Computed values

B3LYP run on LiCrGe2O6 (P21/c) finished: computed lowest direct bandgap = 4.79 eV
HSE06, corrected for spin-orbit coupling run on C14 Mn₂Ta finished: formation energy per atom = 0.2 eV per atom; vs measured: formation enthalpy -43.51 kJ/mol, or -0.1503 eV/atom (C14 Laves, MgZn2-type, high-temperature direct synthesis calorimetry)
HSE06 hybrid DFT run on Ni₃TeO₆ (R3) finished: computed band gap = 3.5 eV; vs measured: optical gap 2.6 eV (roughly, the onset of strong interband transitions, at 4.2 and 300 K, from optical transmittance, on a single crystal)
DFT-LDA run on Pd (Fm-3m) finished: magnetization M = 0.0 μB per atom
revPBE run on chalcopyrite ZnSiP₂ (I4̄2d) finished: cell parameter a = 5.455 Å, unit-cell edge length c = 10.591 Å; vs measured: a = 5.4, c = 10.441 Å (chalcopyrite, 298 K)
PBE0 run on otavite (CdCO₃) finished: cell parameter a = 4.938 Å, unit-cell edge length c = 16.481 Å; vs measured: a = 4.93, c = 16.27 Å (G0_2 (calcite type))
BEEF-vdW run on Os₂Si₃ (Pbcn) finished: volume = 14 Å³/atom; vs measured: volume 13.74 Å³/atom (diffraction)
r2SCANh run on Ta3N5 (Cmcm) finished: computed band gap = 2.2 eV